Computed values

Formula	Symmetry	Method	Remark	Highest optical phonon frequency at Γ [cm⁻¹]	expt.
Na2Bi5AuO11	P4/mbm	r2SCAN meta-GGA	has imaginary modes; without LO-TO splitting	959	-
Bi2Ca2Ba	P-3m1	r²SCAN+rVV10	without LO-TO splitting	176	-
hafnium diphosphide	Pnma	r2SCAN meta-GGA	without LO-TO splitting	408	-
Mn2Bi3Sb3O14	R-3m	r²SCAN+U	has imaginary modes; without LO-TO splitting	775	-
TaSnScO6	P4_2nm	r2SCAN meta-GGA	without LO-TO splitting	823	-
Ba2Ca2BiSbO	I4mm	r²SCAN+rVV10	without LO-TO splitting	294	-
Ti8SrBa7O24	I4mm	r2SCAN meta-GGA	has imaginary modes; without LO-TO splitting	785	-
FeNa2KO3	Pnma	r²SCAN+U	without LO-TO splitting	726	-
4H-lead iodide	-	r²SCAN+rVV10	without LO-TO splitting	127	PbI2 (layered hexagonal, P-3m1): highest zone-centre phonon 94.1 cm⁻¹ (film, 300 K, Raman)
NiLi2O3	C2/m	r²SCAN+U	without LO-TO splitting	651	-
Dy3GaS6	Cmc21	r2SCAN meta-GGA	without LO-TO splitting	374	-
AlMgLa3S7	P6_3	r2SCAN meta-GGA	without LO-TO splitting	475	-